First-principles data

Tl$_2$Se$_2$O$_5$ (P1)
functional: DFT-HSE06
theoretical maximum gap around the Fermi energy: 4.637 eV
theoretical E$_{gap}$ (HOMO-LUMO): 4.637 eV

orthorhombic CuGeO$_3$, substitutional magnesium impurity at the germanium site, 1 in 6
functional: DFT-HSE06
remark: not the ground state; doubtful
theoretical maximum gap around the Fermi energy: 1.084 eV
measured: undoped CuGeO3 (Pmma): optical gap 3.5 eV (roughly, at an unstated temperature, from the absorption edge)

Be$_2$CdZn$_2$Se$_5$ (R3m), neutral selenium vacancy (next to 4 Zn), 40-atom cell
functional: DFT-HSE06
theoretical maximum gap around the Fermi energy: 1.861 eV
theoretical E$_{gap}$ (HOMO-LUMO): 1.861 eV

AgGaSeTe (I2$_1$2$_1$2$_1$)
functional: DD-PBE0
theoretical maximum gap around the Fermi energy: 1.031 eV
theoretical E$_{gap}$ (HOMO-LUMO): 1.031 eV

Ta$_2$O$_5$ (Cmmm), substitutional hydrogen impurity at the oxygen site (site 3 of 3), 5% H
functional: AK13
theoretical maximum gap around the Fermi energy: 2.971 eV
theoretical E$_{gap}$ (HOMO-LUMO): 0.000 eV
measured: undoped Ta2O5 (Amm2): band gap 4.0 eV (powder, diffuse reflectance)

BeHg$_3$Te$_4$ (Amm2), substitutional gold impurity at the mercury site (site 2 of 2), 1 in 12
functional: DFT-HSE06
theoretical maximum gap around the Fermi energy: 0.456 eV
theoretical E$_{gap}$ (HOMO-LUMO): 0.000 eV

In$_3$Ga$_2$P$_5$ (C2), substitutional selenium impurity at the phosphorus site (site 1 of 3), 1 in 15
functional: DFT-HSE06
theoretical maximum gap around the Fermi energy: 1.574 eV
theoretical E$_{gap}$ (HOMO-LUMO): 0.000 eV

NaBaAgSnSe$_4$ (I$\bar{4}$), substitutional strontium impurity at the sodium site, 1 in 4
functional: DFT-r2SCAN
theoretical maximum gap around the Fermi energy: 1.070 eV
theoretical E$_{gap}$ (HOMO-LUMO): 0.000 eV